Simulation summary

| formula | symmetry | method | remark | formation energy [eV/atom] | lab value |
|---|---|---|---|---|---|
| Cs₂RbWO₃F₃ | R3, rhombohedral | PBEsol | - | -2.59 | - |
| Ba₄LiZn₃Ge₄ | I4̄2m, tetragonal | LDA | doubtful: it includes the strain energy of another functional's geometry | -0.52 | - |
| Ba2CaAu | P4/mmm | r2SCAN+SOC | - | -0.39 | - |
| Ti₂MoGa₂ | C2/m, monoclinic | PBEsol | - | -0.34 | - |
| Na2AlGaTe4 | I-42m | r2SCAN+D3(BJ)-ATM | - | -0.77 | - |
| ordered CuGa₀.₅Al₀.₅O₂ | P6̄m2, hexagonal | r2SCAN+D4 | - | -1.92 | - |
| CuYGeS₄ | I4̄, tetragonal | PBEsol | - | -0.89 | - |
| CaZrNb₂B₈ | Immm, orthorhombic | PET-OMat-S (machine-learned potential) | - | -0.66 | - |
| AlB₃P₂As₂ | P3m1, trigonal | LDA | - | -0.11 | - |
| Ta₄Zr₂C₃ | P3m1, trigonal | HSE06 | doubtful: it includes the strain energy of another functional's geometry | -0.71 | - |
| SrScNiAs₂ | I4̄m2, tetragonal | r2SCAN | - | -1.04 | - |
| SrPdAuAg | I4̄m2, tetragonal | PET-MAD-S 1.6 (machine-learned potential) | - | -0.36 | - |
| Pb2Ge3 | R3m | r2SCAN-L | doubtful: it includes the strain energy of another functional's geometry | 0.22 | - |
| TaRu₅ | P6̄2m, hexagonal | PET-OMAD-S (machine-learned potential) | - | -0.09 | - |
| NaBeAs | P6₃/mmc, hexagonal | PET-MAD-S 1.6 (machine-learned potential) | - | -0.54 | - |
| Mg₃La₃Sc₃CdIn₂ | Imm2, orthorhombic | MACE-MPA-0 (machine-learned potential) | - | -0.26 | - |
| Nb₂Rh | I4/mcm, tetragonal | PET-OMat-S (machine-learned potential) | - | -0.21 | - |
| AgHg₂InSe₄ | I4̄2m, tetragonal | rev-vdW-DF2 | - | -0.26 | - |
| BaSrZrNbO₆ | F4̄3m, cubic | LDA | doubtful: it includes the strain energy of another functional's geometry | -3.43 | - |
| Ba₂C₂Te | C2/m, monoclinic | rev-vdW-DF2 | - | -0.74 | - |
| MgTiO₃ | Cmcm, orthorhombic | MACE-MPA-0+D3(BJ) (machine-learned potential) | - | -3.05 | MgTiO3 (R-3): formation enthalpy = -1570 kJ/mol (298 K, Kubaschewski's thermochemical tables) |
| TlCu₃S₂ | P3̄m1, trigonal | r2SCAN | - | -0.29 | TlCu3S2 (C2/m): formation enthalpy = -145.8 kJ/mol, or -0.2519 eV/atom (298 K, EMF) |
| NbTi₃Sb₂P₂ | P3m1, trigonal | HSE06 | - | -0.95 | - |
| InVO₄ | F4̄3m, cubic | r2SCAN | - | -2.10 | - |